Compound  Symmetry  Case  Theory  Remark  Result  lab value
Rb2Mn3S4  Ibam, no. 72  -  DFT (r2SCAN)  -  bulk modulus B 30 GPa  -
α-CoSn3  -  -  r²SCAN+rVV10  -  shear modulus 50.5 GPa; Young modulus 121 GPa  CoSn3 (phase not stated): Young's modulus = 98 GPa
Sr4CoSbO8  Cmmm, no. 65  ISPIN = 1  DFT (r2SCAN)  -  heat of formation -2.48 eV atom⁻¹  -
NdFe2Ge2  I4/mmm, no. 139  -  r²SCAN+DMFT at 600 K with a fixed double counting, paramagnetic  4f levels left out; 4f moments left out  DMFT spectral gap in the paramagnetic state 0.0 eV; largest equal-time local moment ⟨m_z²⟩^(1/2) from dynamical mean-field theory (DMFT) 2.21 μ_B; largest long-lived local moment of the paramagnet along a single axis from dynamical mean-field theory 1.46 μ_B  -
BaCrF5  P212121  -  r²SCAN+DMFT at 600 K  -  mean long-time local moment on chromium in dynamical mean-field theory 2.92 μ_B  -
LaZrTa3O11  P6322  (10-10) surface  DFT (r2SCAN)  -  ionization energy 7.60 eV  -
CaAs2  Pna21, no. 33  -  DFT (r2SCAN)  -  theoretical density 3.47 g/cm3; energy above the convex hull of competing phases 148 meV per atom; cohesion energy 3.34 eV atom⁻¹  -
Cd2ZnTe2Se  Cmc21, no. 36  -  HSE06+D3  -  magnetization M 0.00 Bohr magnetons per atom  -
FeSi-type osmium monosilicide (111)  -  -  DFT (r2SCAN)  may be polar  surface energy γ 2.54 J/m2  -
Al2CS  I-42d, no. 122  -  diffusion Monte Carlo on cohesion (with LDA's fixed nodes)  -  E_coh (DMC) 5.15 eV atom⁻¹  -
MgHf2N3 (010)  Pnma, no. 62  -  DFT (r2SCAN)  -  vacuum work function 2.16 eV  -
Na4RhO4  I4/m, no. 87  -  hybrid DFT (HSE06)  -  calculated band gap 2.47 eV  -
Hf2ZrN4  Cmcm, no. 63  -  r²SCAN+rVV10  -  shear modulus 143 GPa; Young modulus 361 GPa  -
Th6Mn23-type Hf6Co23  -  -  DFT (r2SCAN)  -  heat of formation -0.21 eV atom⁻¹  -
Mg3CdTe4  P-4m2, no. 115  -  hybrid DFT (HSE06)  -  calculated min. direct gap 2.70 eV; calculated SOC-corrected band gap 2.42 eV; theoretical density 4.218 g/cm3; energy above the convex hull of competing phases 2 meV per atom  Mg3CdTe4 (alloy, F-43m): band gap = 2.8 eV (film)
Sc4SbTe4  I4/m  -  DFT (r2SCAN)  -  magnetization M 0.00 Bohr magnetons per atom  -
Cd2Si2Sb3P  C2, no. 5  -  hybrid DFT (HSE06)  -  calculated min. direct gap 1.08 eV; theoretical density 5.08 g/cm3; energy above the convex hull of competing phases 77 meV per atom  -
Sr4Mo4O11  P4/mmm  -  DFT (r2SCAN)  -  largest local moment 0.95 μ_B; magnetization 0.00 T; magnitude of the spin polarisation of the Fermi-level density of states 0.00 %  -
Sr2MnSnO6  Fm-3m  -  r²SCANh  -  heat of formation -2.49 eV atom⁻¹  -
Y6SbP4  Cmcm, no. 63  -  DFT (r2SCAN)  -  volume per atom 24.9 Å3/atom  -
Na3BrCl2  P-3m1, no. 164  -  diffusion Monte Carlo on cohesion (with LDA's fixed nodes, against r²SCAN)  -  ΔE_coh (DMC − DFT) 0.07 eV atom⁻¹  -
Ti2Mn3Si (10-12)  P63/mmc, no. 194  -  DFT (r2SCAN)  -  surface energy γ 2.27 J/m2  -
half-Heusler yttrium platinum bismuthide  -  -  the relaxation of a second structure type (r²SCAN)  -  Eg(ZrBeSi-type) − Eg(original phase) at the DFT level 0.00 eV; relative volume change on going to the ZrBeSi-type phase -3.5 %  -
Sb4Te3Se3  R3m, no. 160  -  r²SCAN+rVV10  -  theoretical density 6.12 g/cm3; energy above the convex hull of competing phases 5 meV per atom; cohesion energy 2.89 eV atom⁻¹  -
CaGaAs (103)  Pnma, no. 62  -  DFT (r2SCAN)  -  vacuum work function 3.75 eV  -
ErPdSn  P-62m  -  DFT (r2SCAN)  -  heat of formation -0.98 eV atom⁻¹  -
manganese antimonate  P321, no. 150  -  PBEsol+DMFT at 600 K, paramagnetic  -  largest equal-time local moment ⟨m_z²⟩^(1/2) from dynamical mean-field theory (DMFT) 4.87 μ_B; largest long-lived local moment of the paramagnet along a single axis from dynamical mean-field theory 4.86 μ_B; paramagnetic bandgap Eg calculated with DMFT 2.03 eV  MnSb2O6 (P321): band gap = 1.78 eV (nanostructure, photoacoustic spectroscopy)
Li2BaGa2Ge2 (11-26)  R-3m, no. 166  -  DFT (r2SCAN)  -  surface energy γ 0.69 J/m2  -
Sc3GeSe2 (103)  Immm, no. 71  -  DFT (r2SCAN)  -  vacuum work function 3.39 eV  -
Sc3Ni2Zn3  P-62m  (20-21) surface, no spin  DFT (r2SCAN)  -  vacuum work function 3.56 eV  -
CaBeAsF  P4/nmm  -  DFT (r2SCAN)  -  magnetization M 0.00 Bohr magnetons per atom  -
skutterudite NiAs3  -  -  r²SCAN+rVV10  -  bulk modulus B 108 GPa  -